PBE gives Pb2Sn2S2TeSe (No. 6) (superlattice with a 2 + 2 repeat) a theoretical density of 6.591 g/cc, an average distance from each atom to its closest neighbor of 2.903 Å, a unit cell dimension a of 8.659 Å, a b lattice parameter of 4.320 Å, a c of 12.42 Å and a cell angle beta (conventional cell) of 90.19 deg.
PBE gives TiWAl4 (No. 216) a theoretical density of 6.139 g/cc, an average distance from each atom to its closest neighbor of 2.676 Å, a unit cell dimension a of 7.163 Å and a mean Al–neighbor distance (6 nearest neighbors) of 2.532 Å.
PBE+D3(BJ) predicts that HfSTe (No. 156) has a theoretical density of 7.452 g/cc, an average distance from each atom to its closest neighbor of 2.647 Å, a unit cell dimension a of 3.734 Å, a c of 6.241 Å and a mean Te–neighbor distance (3 nearest neighbors) of 2.881 Å.
PBE gives Mn2Ni2SeSTe2 (No. 156) (superlattice with a 2 + 2 repeat) (remark: doubtful) a theoretical density of 6.740 g/cc, an average distance from each atom to its closest neighbor of 2.583 Å, a unit cell dimension a of 3.811 Å, a c of 23.25 Å, a mean Se–neighbor distance (6 nearest neighbors) of 2.595 Å and a mean S–neighbor distance (6 nearest neighbors) of 2.553 Å.
PBEsol predicts that Hf2Ti2CN (No. 3) (superlattice with a 2 + 2 repeat) has a theoretical density of 9.339 g/cc, an average distance from each atom to its closest neighbor of 2.127 Å, a unit cell dimension a of 5.478 Å, a b lattice parameter of 6.105 Å, a c of 5.490 Å and a cell angle beta (conventional cell) of 112.0 deg.
PBE gives CoNiSSe (No. 187) (superlattice with a 2 + 2 repeat) a theoretical density of 6.754 g/cc, an average distance from each atom to its closest neighbor of 2.390 Å, a unit cell dimension a of 3.517 Å, a c of 10.50 Å, a mean Ni–neighbor distance (8 nearest neighbors) of 2.490 Å and a mean Co–neighbor distance (8 nearest neighbors) of 2.450 Å.
LDA gives Al2Ga2P3N (No. 38) (superlattice with a 1 + 1 repeat) a theoretical density of 3.607 g/cc, an average distance from each atom to its closest neighbor of 2.125 Å, a unit cell dimension a of 3.672 Å, a b lattice parameter of 7.368 Å, a c of 10.22 Å and an average distance between each Ga atom and its closest neighbour of 2.212 Å.
r²SCAN gives Ti4AlInN2 (No. 187) (superlattice with a 1 + 1 repeat) a theoretical density of 5.464 g/cc, an average distance from each atom to its closest neighbor of 2.290 Å, a unit cell dimension a of 3.028 Å, a c of 13.83 Å, a mean In–neighbor distance (12 nearest neighbors) of 3.000 Å and a mean Al–neighbor distance (12 nearest neighbors) of 2.926 Å.
r²SCAN gives orthorhombic CaBr2 a theoretical density of 3.344 g/cc, an average distance from each atom to its closest neighbor of 2.900 Å, a unit cell dimension a of 6.591 Å, a b lattice parameter of 6.934 Å, a c of 4.344 Å and a mean Br–neighbor distance (3 nearest neighbors) of 2.905 Å. When it is measured, the density is 3.35 g/cm³ (298 K) and a = 6.584, b = 6.871, c = 4.342 Å (diffraction, on the paper's own axes).
PBE gives LiAuPdO2 (No. 44) a theoretical density of 8.767 g/cc, an average distance from each atom to its closest neighbor of 2.076 Å, a unit cell dimension a of 2.991 Å, a b lattice parameter of 4.442 Å, a c of 9.759 Å and a mean Au–neighbor distance (2 nearest neighbors) of 2.258 Å.
rev-vdW-DF2 gives GeC (No. 187) a theoretical density of 4.475 g/cc, an average distance from each atom to its closest neighbor of 1.866 Å, a unit cell dimension a of 3.232 Å, a c of 6.943 Å and a mean Ge–neighbor distance (3 nearest neighbors) of 1.866 Å.
PBEsol gives ordered NbAs0.5P0.5 (No. 31) (superlattice with a 2 + 2 repeat) a theoretical density of 7.421 g/cc, an average distance from each atom to its closest neighbor of 2.536 Å, a unit cell dimension a of 3.376 Å, a b lattice parameter of 6.781 Å, a c of 11.40 Å and a mean P–neighbor distance (6 nearest neighbors) of 2.525 Å.
PBEsol predicts that TaTiB4 (No. 191) (superlattice with a 1 + 1 repeat) has a theoretical density of 8.654 g/cc, an average distance from each atom to its closest neighbor of 1.974 Å, a unit cell dimension a of 3.057 Å, a c of 6.449 Å, a mean Ti–neighbor distance (12 nearest neighbors) of 2.358 Å and a mean Ta–neighbor distance (12 nearest neighbors) of 2.423 Å.
r²SCAN gives HCaOCl (P63mc) a theoretical density of 2.415 g/cc, an average distance from each atom to its closest neighbor of 1.737 Å, a unit cell dimension a of 3.872 Å, a c of 9.804 Å and a mean Ca–neighbor distance (3 nearest neighbors) of 2.332 Å. Measurements on it find a = 3.864, c = 9.904 Å (X-ray diffraction).
r2SCAN+rVV10 predicts that Sn2Ge2SSeTe2 (No. 6) (superlattice with a 4 + 4 repeat) has a theoretical density of 5.649 g/cc, an average distance from each atom to its closest neighbor of 2.687 Å, a unit cell dimension a of 4.711 Å, a b lattice parameter of 4.071 Å, a c of 22.95 Å and a cell angle beta (conventional cell) of 90.40 deg.
PBEsol gives AgAu (P4/nmm) (2 + 2 superlattice) a theoretical density of 15.08 g/cc, an average distance from each atom to its closest neighbor of 2.856 Å, a unit cell dimension a of 2.856 Å, a c of 8.231 Å, a mean Au–neighbor distance (12 nearest neighbors) of 2.881 Å and a mean Ag–neighbor distance (12 nearest neighbors) of 2.868 Å.
PBEsol gives Ti2Cr2CN3 (Cmm2) (2 + 2 superlattice) a theoretical density of 5.910 g/cc, an average distance from each atom to its closest neighbor of 2.043 Å, a unit cell dimension a of 5.925 Å, a b lattice parameter of 8.321 Å, a c of 5.785 Å and a mean Ti–neighbor distance (6 nearest neighbors) of 2.092 Å.
PBEsol predicts that ordered PtGe0.25Si0.75 (No. 6) has a theoretical density of 12.82 g/cc, an average distance from each atom to its closest neighbor of 2.428 Å, a unit cell dimension a of 5.623 Å, a b lattice parameter of 3.626 Å, a c of 5.953 Å and a cell angle beta (conventional cell) of 90.19 deg.
LDA predicts that PdPtAu2 (No. 187) (superlattice with a 1 + 1 repeat) has a theoretical density of 18.51 g/cc, an average distance from each atom to its closest neighbor of 2.770 Å, a unit cell dimension a of 2.770 Å, a c of 9.389 Å, a mean Pt–neighbor distance (12 nearest neighbors) of 2.820 Å and a mean Pd–neighbor distance (12 nearest neighbors) of 2.790 Å.
PBEsol gives YScIn2Al2N6 (No. 156) (superlattice with a 1 + 1 repeat) a theoretical density of 6.186 g/cc, an average distance from each atom to its closest neighbor of 2.203 Å, a unit cell dimension a of 3.177 Å, a c of 15.40 Å, a mean Sc–neighbor distance (6 nearest neighbors) of 2.229 Å and a mean Y–neighbor distance (6 nearest neighbors) of 2.325 Å.